DFT results

Formula, Space group, Case, Functional, Remark, Result, expt.
MoCo3, #139, -, DFT (r2SCAN), doubtful, enthalpy of formation 0.1 eV per atom, "MoCo3 (P63/mmc): formation enthalpy = -21.2 kJ/mol (298 K, solid-electrolyte emf data)"
HgZn4S3Te2, #44, -, PET-OMat-S+D3(BJ) (machine-learned potential), -, enthalpy of formation -0.5 eV per atom, -
BaPt4In, #216, -, SCAN+rVV10, -, volume per atom 19 Å^3/atom, -
calcium metagermanate (CaGeO3), #63, cell parameters taken from CaSnO3, hybrid DFT (HSE06), -, calculated electronic band gap 3.0 eV, -
AuCu5Al2, #139, -, DFT-PBEsol, -, density of states within about 0.2 eV of the Fermi energy 0.315 states/eV per atom; Hill shear modulus 48.88 GPa; Young's modulus (Voigt–Reuss–Hill average) 132.6 GPa; elastic tensor component C11 240.1 GPa; elastic tensor component C12 80.69 GPa; elastic tensor component C13 140.6 GPa, -
YSc6InN8, #65, -, DFT (r2SCAN), -, volume per atom 12 Å^3/atom, -
BaCdBiBr, #166, -, r2SCAN+SOC, -, volume per atom 36 Å^3/atom, -
GdLaN2, #166, -, DFT-PBEsol, -, density 8.171 g/cm^3; average nearest-neighbor distance 2.522 Å; N–neighbour distance averaged over the 6 closest atoms 2.545 Å, -
NbF4, I4/mmm, -2% uniaxial strain along [100], vdW-DF2, -, density of states within about 0.2 eV of the Fermi energy 0.644 states/eV per atom; elastic strain energy 5.445 meV/atom; uniaxial stress (tension positive) -5.574 GPa, -
stannic oxide (SnO2), #72, -, DFT-PBEsol, -, static relative permittivity 10, SnO2 (P42/mnm): static permittivity = 9 (ceramic)
Ca3Al4Zn2, P-62m, -, DFT-PBEsol, -, bulk resistivity at room temperature 24 uOhm cm, -
Na2LiTaSSe3, #8, -, DFT-PBEsol, -, static relative permittivity 4, -
Sc2TeSe, R-3m, -, DFT (r2SCAN), -, density of states within about 0.2 eV of the Fermi energy 0.554 states/eV per atom; average Fermi velocity 3.252 10⁵ m/s; Drude plasma energy ħω_p averaged over directions 2.969 eV; intraband plasma energy for polarisation parallel to the basal plane 3.420 eV; c-axis Drude plasma frequency 1.745 eV; direction-averaged resistivity scaling figure of merit (ρ_0λ) 22.28 10⁻¹⁶ Ω m², -
Nb3Ru, #225, -, hybrid DFT (HSE06), without LO-TO splitting, top zone-centre optical mode 238 cm⁻¹, -
TiMnCoSn, #216, "(001) biaxial strain, ε = +1.5%", r2SCAN-L, -, density of states within about 0.2 eV of the Fermi energy 0.173 states/eV per atom; average Fermi velocity 1.391 10⁵ m/s; elastic strain energy 6.622 meV/atom; mean in-plane stress (negative in compression) 5.048 GPa, -
Mg2ScAu, F-43m, -, rev-vdW-DF2, -, density of states within about 0.2 eV of the Fermi energy 0.501 states/eV per atom; average Fermi velocity 4.393 10⁵ m/s, -